Simulation summary

BaCuGe3 in I4mm, #107 (constrained to the BaAuGe3 lattice) was studied in DFT-HSE06, where its calculated band gap equals 0.00 eV. Ni4Ag in C2/m, #12 was studied in HSEsol, where its calculated band gap equals 0.00 eV. Within DSH, Ba2HgO2Br2 in C2/m, #12 (uniaxially strained by -1.2% along [001]) is found to have a calculated band gap of 6.19 eV. CaIr2C2 in Fddd was studied in OFR2, where its calculated band gap equals 0.00 eV. Within PBEsol+SOC, Mn5Si in Cmmm, #65 (external pressure of 8 GPa) is found to have a calculated band gap of 0.00 eV. C40 TaSi2 in P6222 (at 10 GPa) was studied in DFT-r2SCAN, where its calculated band gap equals 0.00 eV. As measured, TaSi2 (P6222) at ambient pressure has a band gap of 0 eV (a metal, no gap). Within DFT-PBEsol, TaMoRu4Pt2 in I4/mmm, #139 is found to have a calculated band gap of 0.00 eV. M'-LuTaO4 in P2/c (+2.4% biaxial strain in the (100) plane) was studied in DFT-HSE06, where its calculated band gap equals 5.94 eV. B3P2Sb in P3m1, #156 was studied in DFT-r2SCAN, where its calculated band gap equals 0.15 eV. Within rSCAN, Al3GaAs2Sb2 in C2, #5 is found to have a calculated band gap of 1.40 eV. Within AM05, LaMoN3 in Cmcm is found to have a calculated band gap of 1.05 eV. Within DFT-HSE06, Cs2AgAuTiS4 in C222 is found to have a calculated band gap of 2.18 eV. Within DFT-HSE06, AgAl7 in Pmmm, #47 is found to have a calculated band gap of 0.00 eV. Within DFT-HSE06, germanium disulphide (GeS2) in I-42d, #122 (+2.4% equibiaxial strain in (110), other strain components zero) is found to have a calculated band gap of 3.80 eV. In the lab, unstrained GeS2 (amorphous) shows an optical gap of 3.2 eV (298 K, approximate). Ra4As3PH4 in R3m, #160 was studied in DFT-HSE06, where its calculated band gap equals 1.59 eV. Ag2Sc2S3Se in C2, #5 (+2% equibiaxial strain in (001), other strain components zero) was studied in DFT-HSE06, where its calculated band gap equals 2.76 eV. LaHfSbO6 in P312, #149 was studied in optB88-vdW, where its calculated band gap equals 3.45 eV. Within HISS, BaMgCu2Si2 in P-3m1 is found to have a calculated band gap of 0.00 eV. Cs2KRbAu4Se4 in Imm2, #44 (uniaxial ε_[100] = +2%, ε⊥ = 0) was studied in DFT-HSE06, where its calculated band gap equals 2.61 eV. Within DFT-r2SCAN, HfPb2 in P4/nmm, #129 is found to have a calculated band gap of 0.00 eV. Within vdW-DF3-opt2, Ag2InGaSe4 in I-4, #82 is found to have a calculated band gap of 0.00 eV. Measurements on AgGa0.5In0.5Se2 (alloy, I-42d) find a band gap of 1.4 eV (optical transmission edge). Within sX-LDA, Bi4P2S3 in P-3m1 (on the lattice of Bi4As2S3) is found to have a calculated band gap of 0.71 eV. Within HISS, Ti2Sn in I4/mmm, #139 (constrained to the Hf2Sn lattice) is found to have a calculated band gap of 0.00 eV. Nb3Ru4Cu in I4/mmm, #139 (-3.6% equibiaxial strain in (001), other strain components zero) was studied in DFT-r2SCAN, where its calculated band gap equals 0.00 eV.